Computed values

At the revPBE+D3(BJ) level, rock salt AsLa (-0.5% uniaxial deformation along [111]) shows a calculated E_gap of 0.00 eV.
At the r2SCAN+rVV10 level, W2Mo2S3Se5 (Cm) (+2% biaxial strain in the (100) plane, other dimensions held) shows a calculated minimum vertical band gap of 1.260 eV.
At the GGA-PBEsol level, alpha-PbO2-type SnO2 (Pbcn) (+2% biaxial strain in the (010) plane) shows a cell length a of 4.843 Å, a lattice parameter b of 5.652 Å, a c-axis length of 5.359 Å, a density ρ of 6.824 g/cc, an average nearest-neighbor distance of 2.056 Å and a minimum first-shell coordination distance d_min of O of 2.056 Å. Experiment gives SnO2 (Pbcn) a = 4.714, b = 5.727, c = 5.214 Å (powder, X-ray diffraction, on the paper's own axes). Experiment gives unstrained SnO2 (P42/mnm) a density of 6.95 g/cm³ (298 K).
According to GGA-PBEsol, Hf3ZrO8 (Pmm2) (-0.8% biaxial strain in the (100) plane) has a cell length a of 3.584 Å, a lattice parameter b of 7.064 Å, a c-axis length of 5.101 Å, a density ρ of 9.705 g/cc, an average nearest-neighbor distance of 2.061 Å and a minimum first-shell coordination distance d_min of O of 2.052 Å.
At the HSE06@PBE level, orthorhombic ordered Sn0.75Si0.25O2 (Cmmm) (+3% uniaxial deformation along [001]) shows a calculated minimum vertical band gap of 2.512 eV.
At the GGA-PBE level, YInN2 (P3m1) (remark: doubtful) shows a hole effective mass (harmonic mean over directions) of 2.442 m_0.
According to GGA-PBE, PtIr3GeSi3 (Pm) (+0.8% uniaxial strain along [010]) has a mean density of states in a window of roughly ±0.2 eV centred on E_F of 0.275 states/eV per atom.
At the HSE06@PBE level, a 2D form of BiBr5ISb shows a calculated E_gap of 3.19 eV.